TiGe2O6 (space group C2, #5) | PBE0 | theoretical E_g^dir: 6.889 eV
BaSrZr2O6 (space group Amm2) | PBE0@PBE | theoretical E_g^dir: 6.128 eV
anatase TiO2, uniaxial strain ε = -1.2% along [001] | PBEsol | theoretical E_g^dir: 2.421 eV [experimental value: unstrained TiO2 (anatase, I41/amd): smallest direct gap = 3.98 eV (experiment quoted from earlier work)]
Al2SbPO8 (space group P222), on the lattice of Al2BiPO8 | HSE06@PBE | theoretical E_g^dir: 4.332 eV
Sn2Si3Ge5 (space group C2) | GLLB-SC | theoretical E_g^dir: 1.195 eV
NaLiNb2O6 (space group R3), at 4 GPa | PBEsol | theoretical E_g^dir: 3.214 eV
pyrite-type RuS2 (space group Pa-3) | GW (G0W0@PBEsol) | theoretical E_g^dir: 0.781 eV [experimental value: smallest direct gap = 1.85 eV]
Ba2ZrSnO6 (space group Fm-3m, #225) | optB88-vdW | theoretical E_g^dir: 4.244 eV [experimental value: BaZr0.5Sn0.5O3 (alloy, Pm-3m): band gap = 4.2 eV (UV-vis diffuse reflectance at room temperature)]
ordered W0.5Mo0.5O3 (space group Cmm2, #35), uniaxial strain ε = +3% along [001] | r2SCAN | theoretical E_g^dir: 1.177 eV
GeSi2N4 (space group R3m, #160), at 2.5 GPa | HSE06@PBE | theoretical E_g^dir: 4.087 eV
ordered BiSbSe1.5Te1.5 (space group Pm, #6), biaxially strained by -1.5% in the (001) plane | PBE+D3(BJ) | theoretical E_g^dir: 0.207 eV
CsAu3O2 (space group P-3m1), -0.75% biaxial strain in the (10-10) plane | vdW-DF-cx (remark: doubtful: it relaxed to a cell whose proportions differ from the given one's by over 8%) | theoretical E_g^dir: 1.653 eV
Sb3InS3Se3 (space group R3m, #160) | LDA (remark: doubtful: the gap is so narrow that the bands may be crossed or inverted) | theoretical E_g^dir: 0.151 eV
TaNb2VO10 (space group Pm, #6), uniaxial strain ε = +2% along [010] | WC | theoretical E_g^dir: 1.681 eV
BrF3 (space group Cmc21) | r2SCAN+D3(BJ) | theoretical E_g^dir: 2.940 eV
LiScS2 (space group P3m1, #156), fixed LiGaS2 cell | PBEsol | theoretical E_g^dir: 2.329 eV
Sr2HfPbO6 (space group I4/m, #87) | LDA | theoretical E_g^dir: 2.664 eV
ordered W0.5Mo0.5S0.75Se1.25 (space group P3m1, #156), at 2 GPa | HSE06@PBE | theoretical E_g^dir: 1.931 eV
HfZrTi2O8 (space group P422) | PBE | theoretical E_g^dir: 3.027 eV
Ga2PAs (space group P-4m2), on the lattice of Al2PAs | PBE | theoretical E_g^dir: 0.828 eV [experimental value: GaP0.5As0.5 (alloy, F-43m): smallest direct gap = 2.04 eV (polycrystal, 1e+17 carriers per cm³, 300 K, electroreflectance)]
LaYAl2O6 (space group R32, #155), biaxially strained by +2.4% in the (0001) plane | PBE0@PBE | theoretical E_g^dir: 7.398 eV
K2Se (space group P6_3/mmc, #194), at 0.5 GPa | PBE | theoretical E_g^dir: 1.676 eV
zinc-blende SnS | r2SCAN (remark: doubtful: the gap is so narrow that the bands may be crossed or inverted) | theoretical E_g^dir: 0.721 eV [experimental value: SnS (orthorhombic, Pnma): smallest direct gap = 1.3 eV (bulk)]
Ge5Si (space group P3m1, #156), biaxially strained by +1% in the (0001) plane | PW91 (remark: doubtful: the gap is so narrow that the bands may be crossed or inverted) | theoretical E_g^dir: 0.095 eV